{"formula": "SnInPSe", "sg": "P3m1, trigonal", "xc": "r²SCAN+D3(BJ)", "ρ_calc [g/cm3]": 5.103, "average nearest-neighbor distance [Å]": 2.590, "a-axis lattice constant [Å]": 3.973, "c lattice constant [Å]": 8.176, "mean distance between the phosphorus site and the 3 closest atoms [Å]": 2.551}
{"formula": "KCaCoH6 (potassium calcium cobalt hydride)", "sg": "F-43m, cubic", "xc": "DFT-LDA", "B_0 [GPa]": 46}
{"formula": "Zr2TiHfO8 (zirconium titanium hafnium oxide)", "sg": "C222, orthorhombic", "case": "on the lattice of Zr2TiGeO8", "xc": "GW (G₀W₀@r²SCAN)", "computed minimum direct band gap [eV]": 5.141}
{"formula": "La-Zn-Al compound La3Zn2Al", "sg": "P4/mmm, tetragonal", "xc": "HSE06 hybrid DFT", "remark": "doubtful: it includes the strain energy of another functional's geometry", "E_f [eV atom⁻¹]": -0.37}
{"formula": "Sr4Zn2SbAsBi2", "sg": "Cm, monoclinic", "xc": "r2SCAN meta-GGA", "softest optical mode frequency at q = 0 (negative if unstable) [cm^-1]": 40.48}
{"formula": "In4AlPAs4", "sg": "Imm2, orthorhombic", "case": "+2% uniaxial strain along [100]", "xc": "HSE06 hybrid DFT", "softest optical mode frequency at q = 0 (negative if unstable) [cm^-1]": 48.84}
{"formula": "Sc-Au-Cu-Ag compound Sc4Au4CuAg3", "sg": "I4mm, tetragonal", "xc": "PET-MAD-S 1.6 (machine-learned potential)", "E_f [eV atom⁻¹]": -0.58}
{"formula": "ZnO (zinc oxide)", "sg": "F-43m, cubic", "xc": "r2SCAN meta-GGA", "remark": "doubtful", "κ_l,avg (300 K) [W m⁻¹ K⁻¹]": 53.58, "average lattice thermal conductivity of the isotopically pure crystal at room temperature [W m⁻¹ K⁻¹]": 60.27, "observed": "ZnO (wurtzite, P63mc): thermal conductivity = 0.54 W/(cm K) (approximate value)"}
{"formula": "Sn2SiS3Se3", "sg": "P3m1, trigonal", "case": "on the lattice of Sn2GeS3Se3", "xc": "rVV10", "remark": "without LO-TO splitting", "highest phonon wavenumber at q = 0 (without LO–TO splitting) [cm^-1]": 410}
{"formula": "Sc3InYN5 (scandium indium yttrium nitride)", "sg": "Imm2, orthorhombic", "xc": "HSE06 hybrid DFT", "computed minimum direct band gap [eV]": 1.775}
{"formula": "BaCaOS", "sg": "P63mc", "xc": "r2SCAN meta-GGA", "ρ_calc [g/cm3]": 3.605, "average nearest-neighbor distance [Å]": 2.409, "a-axis lattice constant [Å]": 4.297, "c lattice constant [Å]": 12.99, "average distance from the Ca site to its first coordination shell [Å]": 2.137}
{"formula": "BaPdSiGe2", "sg": "I4mm, tetragonal", "xc": "DFT-LDA", "E_f [eV atom⁻¹]": -0.62}
{"formula": "ZnNiSb2 (zinc nickel antimonide)", "sg": "P-3m1, trigonal", "xc": "vdW-DF-C09", "E_f [eV atom⁻¹]": -0.04}
{"formula": "BaAsO3", "sg": "Fm-3m, cubic", "xc": "MACE-MPA-0 (machine-learned potential)", "V/N [Å^3/atom]": 13.7}
{"formula": "Zr-V-Mn compound Zr2VMn", "sg": "R-3m, rhombohedral", "xc": "r2SCAN meta-GGA", "remark": "doubtful", "V/N [Å^3/atom]": 19.2}
{"formula": "Mo-Rh-Co compound Mo3Rh2Co", "sg": "P-6m2, hexagonal", "case": "at 4 GPa", "xc": "r2SCAN meta-GGA", "N(E) within ~0.2 eV of E_F [states/eV per atom]": 0.931, "spin polarization near E_F [%]": -5.03, "largest atomic spin magnetic moment [μ_B]": 1.183}
{"formula": "NiPbO3", "sg": "R-3", "xc": "r²SCAN+rVV10", "V/N [Å^3/atom]": 14.2}
{"formula": "beta-ZrSi", "sg": "Cmcm, orthorhombic", "xc": "RPA@r²SCAN", "E_f [eV atom⁻¹]": -0.92, "observed": "ZrSi (orthorhombic): formation enthalpy = -35.4 kcal/mol, or -0.768 eV/atom"}
{"formula": "Ti-Ni-Cu compound TiNi2Cu", "sg": "I-4m2, tetragonal", "xc": "r²SCAN+rVV10", "V/N [Å^3/atom]": 11.6}
{"formula": "Sr3ZnO4 (strontium zinc oxide)", "sg": "Cmmm, orthorhombic", "xc": "r2SCAN meta-GGA", "ρ_calc [g/cm3]": 5.211, "average nearest-neighbor distance [Å]": 2.372, "a-axis lattice constant [Å]": 6.963, "unit-cell parameter b [Å]": 10.47, "c lattice constant [Å]": 3.429, "mean distance between the strontium site and the 6 closest atoms [Å]": 2.532}
{"formula": "Ba2ZrSnO6 (barium zirconium tin oxide)", "sg": "Fm-3m, cubic", "case": "at 6 GPa", "xc": "HSE06 hybrid DFT", "computed electronic band gap [eV]": 6.37, "observed": "BaZr0.5Sn0.5O3 (alloy, Pm-3m) at ambient pressure: band gap = 4.2 eV (UV-vis diffuse reflectance at room temperature)"}
{"formula": "Hg4SSe3", "sg": "R-3m", "xc": "r2SCAN meta-GGA", "V/N [Å^3/atom]": 23.0}
{"formula": "SrNi2Si2N", "sg": "I4/mmm, tetragonal", "case": "+3% uniaxial strain along [100]", "xc": "PBEsol+DMFT", "computed electronic band gap [eV]": 0.00}
{"formula": "Sc2TaNbO8 (scandium tantalum niobium oxide)", "sg": "C2, monoclinic", "xc": "sX-LDA", "remark": "doubtful: it includes the strain energy of another functional's geometry", "E_mix (ref. ScTaO4 and ScNbO4, both C2/c) [meV atom⁻¹]": -0.328}
{"formula": "wurtzite ZnSe", "sg": "P63mc, hexagonal", "xc": "r2SCAN meta-GGA", "static dielectric constant": 9.3, "observed": "ZnSe (phase not stated): static permittivity = 9.12 (298 K, at 10 kHz)"}
{"formula": "In2Ga4NP4As", "sg": "P1, triclinic", "xc": "r²SCAN+rVV10", "V/N [Å^3/atom]": 20.3}
{"formula": "Hf5Hg", "sg": "P4/mmm", "xc": "WC", "N(E) within ~0.2 eV of E_F [states/eV per atom]": 1.198}
{"formula": "GaAl2As2Sb", "sg": "Imm2, orthorhombic", "case": "+1.2% biaxial strain in the (010) plane", "xc": "DFT (PBEsol)", "V/N [Å^3/atom]": 25.2}
{"formula": "Ba2SrCaS4", "sg": "P2/m", "case": "+1.5% uniaxial strain along [100]", "xc": "DFT (PBEsol)", "E_strain [meV atom⁻¹]": 1.260, "uniaxial stress σ (positive in tension) [GPa]": 0.968}
{"formula": "Ti3SO5", "sg": "P31m, trigonal", "xc": "r²SCAN+D3(BJ)", "maximum phonon frequency at Γ (simulation cell) [cm^-1]": 636.7}
{"formula": "CsNaSe (cesium sodium selenide)", "sg": "P42/mmc, tetragonal", "xc": "mBEEF", "effective mass of electrons [m₀]": 0.34}
{"formula": "ordered GaSe0.75S0.25", "sg": "P63mc, hexagonal", "xc": "HSE06+D3(BJ)", "computed electronic band gap [eV]": 1.79}